Calculated properties

Calculations on Hf3N5Ti (space group C2/m) with r2SCAN yield an E_f of -1.86 eV/atom.
With r2SCAN, we obtain for Ge2ClF3 (space group P213) an E_f of -1.83 eV/atom.
With r2SCAN, we obtain for Ta3CoB4 (space group Pmmm) an E_f of -0.73 eV/atom.
With r²SCAN+U, we obtain for AgCrO4 (space group P4/n) an E_f of -1.10 eV/atom.
Calculations on Cu2Eu3Se4 (space group C2/m) with r2SCAN yield an E_f of -1.52 eV/atom.
With r²SCAN+rVV10, we obtain for Ir2O7Ru (space group P21/c) an E_f of -0.95 eV/atom.
With r2SCAN, we obtain for Ti2Po (space group P4/nmm) an E_f of -0.20 eV/atom.
Calculations on α-BeO with r2SCAN yield an E_f of -2.98 eV/atom. In the lab, BeO (P63mc) shows a formation enthalpy of -609.4 kJ/mol (298 K).
With r2SCAN, we obtain for BaS6Sb2Sn (space group C2/c) an E_f of -0.81 eV/atom.
Calculations on BaO6Os2 (space group P-31m) with r2SCAN yield an E_f of -1.67 eV/atom.
With r²SCAN+rVV10, we obtain for HfO6SnZr (space group Pna21) an E_f of -3.17 eV/atom.
Calculations on As4WZn3 (space group P-1) with r²SCAN+rVV10 yield an E_f of -0.11 eV/atom.
Calculations on N3Zn5 (space group P-3m1) with r2SCAN yield an E_f of 0.01 eV/atom.
Calculations on KMn3O6 (space group Cmcm) with r²SCAN+U+rVV10 yield an E_f of -1.96 eV/atom.
With r²SCANh, we obtain for O8Pt3Sr2 (space group R-3m) an E_f of -1.48 eV/atom.
With r2SCAN, we obtain for Cr2AlC MAX phase (space group P63/mmc) an E_f of -0.13 eV/atom.
With r2SCAN, we obtain for Sc6Hf2H15 (space group Imm2) an E_f of -0.70 eV/atom.
Calculations on InO4Ru (space group Pbcn) with r2SCAN yield an E_f of -1.34 eV/atom.
Calculations on CuNbSbSi (space group Cmcm) with r²SCAN+rVV10 yield an E_f of 0.01 eV/atom.
With r²SCAN+U, we obtain for BaFe3LaO7 (space group P21) an E_f of -2.41 eV/atom.
Calculations on S2SeTi2 (space group Cmc21) with r²SCAN+rVV10 yield an E_f of -1.55 eV/atom.
With r²SCAN+rVV10, we obtain for ZrTe2 (space group P63/mmc) an E_f of -0.94 eV/atom. Measurements on ZrTe2 (P-3m1) find a formation enthalpy of -294.1 kJ/mol (powder, 298.15 K, fluorine combustion calorimetry).
Calculations on BHoIr2Os (space group P4/mmm) with r2SCAN yield an E_f of -0.56 eV/atom.
With r2SCAN, we obtain for MgO5PdY2 (space group P21) an E_f of -2.85 eV/atom.
With r2SCAN, we obtain for C2Ni2Sr (space group C2) an E_f of -0.11 eV/atom.
With r2SCAN, we obtain for BeLaSi2 (space group C2/m) an E_f of -0.45 eV/atom.
Calculations on Cu5MoO4 (space group P-1) with r2SCAN yield an E_f of -0.83 eV/atom.
Calculations on CO2-III with optB86b-vdW yield an E_f of -1.37 eV/atom.
With r²SCAN+rVV10, we obtain for Ag2F4Sr (space group I4/mmm) an E_f of -2.46 eV/atom.
Calculations on Na3Os5Pb2 (space group P-3m1) with r2SCAN yield an E_f of -0.03 eV/atom.
Calculations on MnTe2Ti (space group P21/c) with HSE06+D3 yield an E_f of -0.63 eV/atom.
Calculations on La5N6Ni2Sr (space group P4/nmm) with r2SCAN yield an E_f of -1.22 eV/atom.